* La3 O6 Y1 [Pm, No. 6]: HSE calculated band gap 5.3 eV
* Co4 Hf1 Si4 Zr1 [C2/m, No. 12]: SevenNet-0 (machine-learned potential) volume per atom 13 Å^3/atom
* Ge1 Sb2 Te4, ultrathin sheet: MS2 calculated band gap 0.4 eV
* Co1 Ir1 Ru1 Ta1 [Pmmm, No. 47], ε_[100] = +0.8%, uniaxial: MS2 electronic density of states near the Fermi level (within about 0.2 eV) 0.733 states/eV per atom, Fermi velocity averaged over the Fermi surface 4.085 10⁵ m/s
* As1 In2 Sb2 Sc1 [P-6m2, No. 187]: DFT-LDA formation enthalpy -0.2 eV atom⁻¹
* defect chalcopyrite ZnIn2Te4, (001) in-plane biaxial strain of -0.5%: PET-OMAD-S (machine-learned potential) volume per atom 32 Å^3/atom
* N8 Si3 Zr3 [R-3m, No. 166]: GGA-PBE calculated density 4.976 g cm⁻³, average nearest-neighbor distance ⟨d_NN⟩ 1.907 Å, a 6.060 Å, c-axis length 14.79 Å, avg. NN distance at the Zr site (6 neighbors) 2.182 Å
* Ca2ZnBi2 [Ibam]: optB86b-vdW electronic density of states near the Fermi level (within about 0.2 eV) 0.103 states/eV per atom
* IrCo3GeSi3 [R3]: GGA-PBE volume per atom 12 Å^3/atom
* As1 S1 Sb1 Te2 [R3m, No. 160]: r²SCAN directionally averaged hole effective mass (harmonic mean) 0.228 m_e
* PdAuSn4Sb4 [C222], +2.4% uniaxial strain along [010]: GGA-PBE σ_uniaxial (tensile > 0) 1.387 GPa
* S1 Se1 Sn1 [P21/m, No. 11], (100) in-plane biaxial strain of -1.6%: PBE+D3(BJ) calculated band gap 0.5 eV; vs experiment: S1 Se1 Sn1 (alloy, P-3m1): band gap 1.59 eV (nanostructure, diffuse reflectance)